First-principles data

Within PET-OMat-S (machine-learned potential), HfCoAl5 (P4/mmm) is found to have an average volume per atom of 16.1 Å³/atom.
Co2Pd2Ni (I4mm) was studied in EAM (force field), where its average volume per atom equals 12.7 Å³/atom.
Fe6NiPtN2 (P4/mmm, No. 123) (P4/mmm ordering, 67% unlike pairs) was studied in r2SCAN meta-GGA, where its average volume per atom equals 11.1 Å³/atom.
VHf2SeS5 (Cm, No. 8) (under 3 GPa) was studied in r²SCAN+rVV10, where its average volume per atom equals 19.9 Å³/atom.
When CuMoO4 (P-1) is measured, the volume is 12.68 Å³/atom (diffraction). copper(II) molybdate (CuMoO4) (Cmcm, No. 63) was studied in DFT (PBEsol), where its average volume per atom equals 12.6 Å³/atom.
When unstrained V3Au (Pm-3m) is measured, the volume is 15.57 Å³/atom (diffraction). Within DFT (PBEsol), A15 V3Au (uniaxial strain ε = +2% along [110]) is found to have an average volume per atom of 13.9 Å³/atom.
SnTeS4 (P-1, No. 2) was studied in rev-vdW-DF2, where its average volume per atom equals 24.0 Å³/atom.
Measurements on SnS (Fm-3m) find a volume of 24.39 Å³/atom (diffraction). rock-salt SnS (Fm-3m) was studied in r2SCAN meta-GGA, where its average volume per atom equals 24.5 Å³/atom.
AgSbSe (Pnma) (-0.8% uniaxial strain along [001]) was studied in SG4, where its average volume per atom equals 28.3 Å³/atom.
When unstrained SnSe (Fm-3m) is measured, the volume is 27.27 Å³/atom (diffraction). NaCl-type tin(II) selenide (biaxial ε_∥ = +2.25%, (111) plane) was studied in rMS-RPBEl, where its average volume per atom equals 28.0 Å³/atom.
Sr2CaCl6 (Immm) was studied in r²SCAN+D3(BJ), where its average volume per atom equals 26.9 Å³/atom.
Within r²SCANh, Ca3PBrCl2 (P4/mmm) is found to have an average volume per atom of 27.2 Å³/atom.
Within rev-vdW-DF2, Ge2S2SeTe (Cm) (at 1 GPa) is found to have an average volume per atom of 22.2 Å³/atom.
Within r2SCAN meta-GGA, As2Sb2Se3Te3 (Imm2, No. 44) is found to have an average volume per atom of 27.5 Å³/atom.
Within SevenNet-l3i5 (machine-learned potential), ZrTi2V6 (C2/m, No. 12) (under 15 GPa) is found to have an average volume per atom of 13.9 Å³/atom.
Within HSE06 hybrid DFT, BaZrN2 (P4/nmm, No. 129) (uniaxial strain ε = -1.5% along [001]) is found to have an average volume per atom of 18.0 Å³/atom.
Within HSE06 hybrid DFT, LiHgPS4 (I-4, No. 82) is found to have an average volume per atom of 23.7 Å³/atom.
Ba2HfOS3 (Immm, No. 71) (biaxial ε_∥ = -0.5%, (001) plane) was studied in DFT (PBEsol), where its average volume per atom equals 23.4 Å³/atom.
Sc3Zr3MnSb2 (P-62m, No. 189) (under 3 GPa) was studied in DFT (PBEsol), where its average volume per atom equals 20.4 Å³/atom.
BaSrCa4P2Sb2 (I4mm, No. 107) was studied in r2SCAN meta-GGA, where its average volume per atom equals 36.9 Å³/atom.
CsPH (P1) was studied in SevenNet-0 (machine-learned potential) (remark: doubtful: it relaxed to a cell whose proportions differ from the given one's by over 8%), where its average volume per atom equals 34.7 Å³/atom.
In experiments on MoNi3 (Pmmn), the volume is 11.90 Å³/atom (diffraction). Within HSE06 hybrid DFT, MoNi3 (P63/mmc, No. 194) is found to have an average volume per atom of 11.5 Å³/atom.
AgAu2Pb (Cmc21, No. 36) (biaxial ε_∥ = -1.5%, (100) plane) was studied in HSE06 hybrid DFT, where its average volume per atom equals 21.1 Å³/atom.
Within r2SCAN meta-GGA, GaAl3P2Sb2 (Cm, No. 8) is found to have an average volume per atom of 24.6 Å³/atom.
Measurements on unstrained SrO (Fm-3m) find a volume of 17.01 Å³/atom (diffraction). strontia (SrO) (P63/mmc, No. 194) (biaxial ε_∥ = +2%, (11-20) plane) was studied in DFT (PBEsol), where its average volume per atom equals 17.1 Å³/atom.
Within rVV10, TiWS2Se2 (P-3m1) (+0.5% biaxial strain in the (0001) plane) is found to have an average volume per atom of 20.7 Å³/atom.
Experimentally, unstrained Ba2CaCu2Tl2O8 (I4/mmm) has a volume of 14.52 Å³/atom (diffraction). Within r2SCAN meta-GGA, Ba2CaCu2Tl2O8 (I4/mmm) (+2.4% uniaxial strain along [100]) is found to have an average volume per atom of 14.9 Å³/atom.
BiAsOS2 (P4/nmm, No. 129) was studied in rev-vdW-DF2, where its average volume per atom equals 19.1 Å³/atom.
Within r2SCAN meta-GGA, TaNbSi3C5 (P3m1, No. 156) (uniaxial strain ε = +1% along [1-100]) is found to have an average volume per atom of 12.0 Å³/atom.
AgCu2Bi4 (R-3m) was studied in DFT (PBEsol), where its average volume per atom equals 23.9 Å³/atom.
CoAuAg4Sn6 (P-3m1, No. 164) was studied in DFT (PBEsol), where its average volume per atom equals 21.2 Å³/atom.
Within DFT-LDA, BaHSI (P63mc) is found to have an average volume per atom of 30.8 Å³/atom.